First-principles data

Cd2SSe (space group R3m), +1.5% biaxial strain in the (0001) plane by WC -> conduction-band effective mass 0.07 mₑ
orthorhombic ZnTe (space group Cmcm) by PBE -> DOS within ~0.4 eV of E_F 0.279 states/eV per atom
hexagonal Ti3V3GeSi2 (space group P-62m) by WC -> DOS within ~0.2 eV of E_F 1.073 states/eV per atom, spin polarization ratio near the Fermi energy 37.89 %, highest spin moment of any atom 0.404 Bohr magnetons
corundum-type Rh2O3, +1.6% biaxial strain in the (0001) plane by PBE -> cell parameter a 5.258 angstrom, c-axis length 13.75 angstrom, volumetric mass density 7.679 g/cc, average nearest-neighbor distance 2.064 angstrom, shortest O–X distance (X in the first shell) 2.064 angstrom, distance from O to its farthest first-shell neighbor 2.090 angstrom; vs observed: unstrained Rh2O3 (R-3c): a = 5.13, c = 13.85 Å (powder); unstrained Rh2O3 (hexagonal, R-3c): density = 8.2 g/cm³ (298 K)
CaC2-type BaO2 by GW (G0W0 from PBE) -> calculated band gap 3.9 eV
GaAs, -2.4% biaxial strain in the (001) plane, other dimensions held by HSE06@PBE -> calculated direct band gap 1.233 eV; vs observed: unstrained GaAs (sphalerite, F-43m): band gap = 1.42 eV (298 K)
SnGeSi2O8 (space group P3), +1.6% biaxial strain in the (0001) plane by rigid-ion Morse (force field) -> mean atomic volume 20 Å³/atom
rhombohedral Lu4Ti3O12 (space group R-3) by LDA -> calculated direct band gap 2.649 eV